HfCrFe2 intermetallic (P4/mmm) by DFT (PBEsol) -> mean atomic volume 13 Å^3/atom
selenium (Pmma) by DFT-LDA -> mean atomic volume 22 Å^3/atom; vs experimental value: Se (P21/c): volume = 30.13 Å³/atom (diffraction)
TiVSi (titanium vanadium silicide) (R3m), pressurized to 6 GPa by DFT (r2SCAN) -> mean atomic volume 15 Å^3/atom
Ga5PAs3Sb (Cm) by GFN1-xTB (tight binding) -> mean atomic volume 25 Å^3/atom
BaSnTi2O7 (barium tin titanium oxide) (Imma) by DFT-LDA -> mean atomic volume 12 Å^3/atom
ordered Cd0.5Hg0.5O (P4/mmm), +1.5% uniaxial strain parallel to [100] by SevenNet-l3i5 (machine-learned potential) -> mean atomic volume 14 Å^3/atom; vs experimental value: unstrained Cd0.5Hg0.5O (C2/m): volume = 15.04 Å³/atom (diffraction)
gallium phosphide (R-3m) by PBE+D3(BJ) -> mean atomic volume 21 Å^3/atom; vs experimental value: GaP (F-43m): volume = 20.24 Å³/atom (diffraction)
Ge2HfTiO8 (Immm) by MACE-MPA-0 (machine-learned potential) -> mean atomic volume 11 Å^3/atom
ordered In0.6Ga0.4P (I-4m2), +1.2% uniaxial strain parallel to [100] by DFT (PBE) -> mean atomic volume 24 Å^3/atom
Zn3AgSbO6 (R-3c) by DFT (PBEsol) -> mean atomic volume 12 Å^3/atom
Ni2Co2GeSi3 (Pm) by PET-OMat-S (machine-learned potential) -> mean atomic volume 12 Å^3/atom
4H-SiC (P63mc), +2.4% biaxial strain in the (0001) plane by GFN1-xTB (tight binding) -> mean atomic volume 12 Å^3/atom; vs experimental value: unstrained SiC (R3m): volume = 10.34 Å³/atom (diffraction)
CsRbPtCl6 (cesium rubidium platinum chloride) (F-43m) by DFT-LDA -> mean atomic volume 25 Å^3/atom
tantalum diselenide (P63/mmc) by PBE+D3(BJ) -> mean atomic volume 21 Å^3/atom; vs experimental value: volume = 21.58 Å³/atom (diffraction)
TiTa (Pm-3m) by PET-MAD-S 1.6 (machine-learned potential) -> mean atomic volume 17 Å^3/atom
Fe2Co2Pd (R3m) by EAM (force field) -> mean atomic volume 12 Å^3/atom